Simulation summary

Compound  Space group  measured  Functional  Remark  Result
V4Ru4Rh5  I4/m  -  r²SCAN  -  CIE L* 87; color coordinate a* 0.00; b* coordinate in CIELAB colour space 0.00; CIELAB chroma C* 1
iron tetraphosphide (FeP₄)  C2/c  -  r²SCAN  -  electron effective mass at 20° from the c axis 0.69 m0; effective electron mass in the b direction 0.81 m0; me* (20° from a*) 1.1 m0
La-Ag-Al compound LaAg₁₀Al₂  Fmmm  -  r²SCAN  -  number of 3p electrons per aluminum atom in filled states 2.6; mean energy of the filled aluminum 3p states measured from the Fermi level -3.61 eV
HgSiSe₃  P-1  -  r²SCAN+rVV10  -  formation energy from the elements -0.38 eV/atom
ScRhAu  P63/mmc  -  r²SCAN  -  mean imaginary part of the interband dielectric function from 800 to 2500 nm 22
C3H9Cl2PPt  P21/c  -  r²SCAN+rVV10  -  convex hull distance ΔE_hull 0.0 meV atom⁻¹; cohesive energy Ec 3.91 eV/atom; calculated density 3.01 g/cm³; E_form (SOC) -0.373 eV/atom
NbSiP  I4/mmm  -  r²SCAN  -  Vzz(P) 5.65 ×10²¹ V/m²; phosphorus electric field gradient (EFG) asymmetry parameter 0.00
La3FeSn  Pm-3m  -  r²SCAN  -  CIE L* 77; color coordinate a* 0.00; b* coordinate in CIELAB colour space 1; CIELAB chroma C* 1
lanthanum vanadium nitride La₂V₂N₅  C2/m  -  r²SCAN  -  mean atomic volume 13.5 Å³ per atom
Y-Pt-Al compound YPtAl  Pnma  -  r²SCAN  -  reflectivity (450 nm) 49 %; reflectivity (550 nm) 49 %; reflectivity (633 nm) 54 %; reflectivity (650 nm) 56 %
La-Au-Al compound LaAu₆Al₄  P-6m2  -  r²SCAN  -  bulk modulus 121 GPa
Sr-Pt-Ga compound Sr₂Pt₂Ga  C2/c  -  r²SCAN  -  CIE L* 78; color coordinate a* -1; b* coordinate in CIELAB colour space 3; CIELAB chroma C* 3
potassium thallium plutonium oxide K₂TlPu₃O₁₂  R-3m  -  r²SCAN  -  VB effective density of states at 300 K 9.3e+19 cm^-3; splitting between the top valence band and the next same-spin band 0.08 eV; depth of the opposite-spin valence-band top below the VBM 0.05 eV
magnesium scandium zirconium nitride MgSc₃Zr₂N₆  C2/m  -  r²SCAN  -  Sc-3d N(EF) per eV per Sc atom 0.22; Zr-4d N(EF) per eV per Zr atom 0.32; N-2p N(EF) per eV per N atom 0.045
Hg₂BrCl  I4mm  -  r²SCAN+rVV10  -  DOS effective mass md* of the conduction band 0.92 m0; Nc at 300 K 2.2e+19 cm^-3; energy distance from the lowest conduction band to the next 4.03 eV; hole effective mass mp* 1.0 m0; hole density-of-states effective mass 3.9 m0; VB effective density of states at 300 K 1.9e+20 cm^-3
BaNbO(IO₃)₅  Cc  volume = 15.60 Å³/atom (293 K, diffraction)  r²SCAN  -  mean atomic volume 15.8 Å³ per atom
LaIBrF  R3m  -  r²SCAN+rVV10  -  magnitude of the I quadrupole coupling constant 118 MHz; maximum iodine nuclear quadrupole resonance (NQR) frequency 35.4 MHz; Vzz(Br) 2.35 ×10²¹ V/m²; bromine electric field gradient (EFG) asymmetry parameter 0.00; magnitude of the Br quadrupole coupling constant 17.5 MHz; maximum bromine nuclear quadrupole resonance (NQR) frequency 8.77 MHz
C3H3O2N4I  P-1  -  HSE  -  calculated band gap 3.00 eV
cobalt platinum germanide CoPtGe  P2₁/m  -  r²SCAN  -  number of 3d electrons per cobalt atom in filled states 7.8; mean energy of the filled cobalt 3d states measured from the Fermi level -2.28 eV; number of 5d electrons per platinum atom in filled states 9.0; mean energy of the filled platinum 5d states measured from the Fermi level -3.83 eV; number of 4s electrons per germanium atom in filled states 1.5; mean energy of the filled germanium 4s states measured from the Fermi level -9.69 eV
ScHfRhPd  F-43m  -  r²SCAN  -  rigidity modulus 40.6 GPa; elastic modulus 112 GPa; Poisson ratio 0.38; calculated density 10.3 g/cm³; K 155 GPa; universal elastic anisotropy index 0.36
La₆P₃Se₂S  C2/m  -  r²SCAN+rVV10  -  reflectivity (450 nm) 28 %; reflectivity (550 nm) 22 %; reflectivity (633 nm) 13 %; reflectivity (650 nm) 11 %
double perovskite NaSm₂IrO₆  -  -  r²SCAN  -  C44 67.6 GPa; C55 46.2 GPa; C66 69.5 GPa; C15 2.9 GPa; C25 -7.0 GPa; C35 6.2 GPa
Y-Sc-Al compound YSc₂Al₉  P4/mmm  -  r²SCAN  -  calculated band gap 0.00 eV
hexagonal gallium telluride  P6₃/mmc  -  r²SCAN+SOC  -  valence-band spin splitting 0.00 meV; linear-in-k valence-band spin-splitting parameter 0.00 eV Å; SOC-induced conduction-band spin splitting 0.00 meV; conduction band spin splitting parameter αc 0.00 eV Å
potassium calcium osmium oxide K₂Ca₂OsO₆  C2/m  -  HSE  -  calculated band gap 1.51 eV
TiPd5In4  P4/mmm  -  r²SCAN  -  bulk modulus 138 GPa
silver rhodium sulfide AgRhS₂  P2₁/m  -  HSE  -  calculated lowest direct bandgap 1.96 eV; calculated Eg (with SOC) 1.62 eV
K2Hf(BO3)2  R-3m  -  r²SCAN  -  Vzz(O) -6.53 ×10²¹ V/m²; oxygen electric field gradient (EFG) asymmetry parameter 0.84; magnitude of the O quadrupole coupling constant 4.04 MHz; maximum oxygen nuclear quadrupole resonance (NQR) frequency 1.10 MHz
Pt-Au-Sn compound PtAu₂Sn₆  P-31m  -  r²SCAN  metallic, and in good metals electrons carry most of the heat  Pugh's ductility index (B/G) 3.41; compressional wave velocity 3.40 km s⁻¹; shear sound velocity 1.56 km s⁻¹; Debye velocity 1.76 km s⁻¹; θ_Debye 178 K; minimum phonon thermal conductivity 0.42 W/(m·K)
Ba2AgAu3As4  P-4m2  -  r²SCAN  -  Au–As nearest-neighbor distance 2.62 Å; Ag–As nearest-neighbor distance 2.74 Å; Ba–As nearest-neighbor distance 3.51 Å
Ti₃SiN  Cmcm  -  r²SCAN  -  free-carrier plasma energy without interband screening 3.41 eV; smallest eigenvalue of the unscreened plasma frequency tensor 2.18 eV; lowest plasmon energy ħω_pl 16.94 eV; LSPR quality factor −ε′/ε″ (λ = 633 nm) 0.02; solar absorptivity of the opaque material 45 %; T_lum (film thickness 10 nm) 28 %
Cd2GeTe4  I-4  -  r²SCAN+rVV10  -  effective mass of electrons 0.18 m0